First-principles data

Crystal; Space group; Method; Result; expt.
Rb3Mn2Br5Cl2; I4/mmm; HSE06; theoretical min. direct gap 4.80 eV; -
Ag3GeF9; C2/c; HSE06; theoretical min. direct gap 1.08 eV; -
C12H12IN3O; P-1; HSE06; "theoretical min. direct gap 3.97 eV; theoretical E_g (with SOC) 3.69 eV; theoretical minimum direct band gap with spin-orbit coupling 3.94 eV"; -
AgCu2PdCl8; P2/m; HSE06; theoretical min. direct gap 1.02 eV; -
CaTi(PO4)2; C2/c; HSE06; "theoretical min. direct gap 4.40 eV; theoretical E_g (with SOC) 4.40 eV"; -
YAl3C3; P63/mmc; GW (G0W0 from HSE06); "theoretical min. direct gap 1.98 eV; Z factor at the valence band edge 0.78; QP weight at the CBM 0.81; theoretical E_g (with SOC) 0.91 eV; theoretical minimum direct band gap with spin-orbit coupling 1.97 eV"; -
Ca2MgBi2; Ibam; r2SCAN+rVV10; "theoretical min. direct gap 1.08 eV; theoretical E_g (with SOC) 0.60 eV"; -
NaGaS3; P21; HSE06; "theoretical min. direct gap 3.28 eV; theoretical E_g (with SOC) 2.94 eV"; -
CuPdO2; Pmmm; HSE06; theoretical min. direct gap 1.20 eV; -
Sr3YbRhO6; R-3c; HSE06; theoretical min. direct gap 3.64 eV; -
LaPaSe4; P4/mmm; HSE06; "theoretical min. direct gap 0.97 eV; theoretical E_g (with SOC) 0.67 eV; theoretical minimum direct band gap with spin-orbit coupling 0.77 eV"; -
KAc(SeO3)2; R-3; r2SCAN; "theoretical min. direct gap 5.08 eV; theoretical E_g (with SOC) 4.74 eV"; -
Na3PuSb2Te6; C2/m; HSE06; theoretical min. direct gap 1.74 eV; -
KCo2SbCl8; R-3; HSE06; "theoretical min. direct gap 3.81 eV; theoretical E_g (with SOC) 3.70 eV"; -
CuCrZrS4; Imma; HSE06; theoretical min. direct gap 0.88 eV; -
Hg2GeSiP4; I-4; HSE06; "theoretical min. direct gap 1.42 eV; theoretical E_g (with SOC) 1.41 eV; theoretical minimum direct band gap with spin-orbit coupling 1.41 eV"; -
CsTl2MnBr6; P21/c; r2SCAN+U+rVV10; "theoretical min. direct gap 0.40 eV; theoretical E_g (with SOC) 0.26 eV"; -
Zn2SnF6; P-31m; HSE06; "theoretical min. direct gap 4.93 eV; theoretical E_g (with SOC) 4.45 eV; theoretical minimum direct band gap with spin-orbit coupling 4.90 eV"; -
Cs3UNp2S6; C2/m; HSE06; theoretical min. direct gap 0.63 eV; -
C2H6O6Sr; P212121; HSE06; "theoretical min. direct gap 7.09 eV; theoretical E_g (with SOC) 7.09 eV"; -
K3GaBi2; Ibam; HSE06; "theoretical min. direct gap 0.60 eV; theoretical E_g (with SOC) 0.08 eV; theoretical minimum direct band gap with spin-orbit coupling 0.08 eV"; -
SrAgF5; C2/c; HSE06; theoretical min. direct gap 2.02 eV; -
AcPa2NpO8; I-4m2; HSE06; theoretical min. direct gap 1.13 eV; -
CrPaZrO6; P-31c; HSE06; "theoretical min. direct gap 3.58 eV; theoretical E_g (with SOC) 3.54 eV"; -
NaBi(SO4)2; P21/m; HSE06; "theoretical min. direct gap 6.03 eV; theoretical E_g (with SOC) 4.77 eV; theoretical minimum direct band gap with spin-orbit coupling 4.77 eV"; -
Ag(HF2)2F2; C2/m; HSE06; theoretical min. direct gap 2.63 eV; -
Pb6Sb2O13; Imm2; HSE06; "theoretical min. direct gap 2.46 eV; theoretical E_g (with SOC) 2.17 eV; theoretical minimum direct band gap with spin-orbit coupling 2.39 eV"; -
Mn2WO5; C2/c; HSE06; "theoretical min. direct gap 2.58 eV; theoretical E_g (with SOC) 2.51 eV"; -
rhombohedral caesium germanium iodide; -; HSE06; "theoretical min. direct gap 1.09 eV; theoretical E_g (with SOC) 0.98 eV; theoretical minimum direct band gap with spin-orbit coupling 0.98 eV"; band gap 1.63 eV, band gap 1.51 eV (20 K, band-edge photoluminescence peak)
CdIn2TiO6; R3; HSE06; "theoretical min. direct gap 3.85 eV; theoretical E_g (with SOC) 3.57 eV"; -
Rb2PbSeS; P21/m; r2SCAN+rVV10; "theoretical min. direct gap 1.67 eV; theoretical E_g (with SOC) 1.31 eV"; -
marcasite-type ruthenium diphosphide; Pnnm; HSE06; "theoretical min. direct gap 1.78 eV; theoretical E_g (with SOC) 1.06 eV"; band gap 1.0 eV (powder, 300 K, handbook value)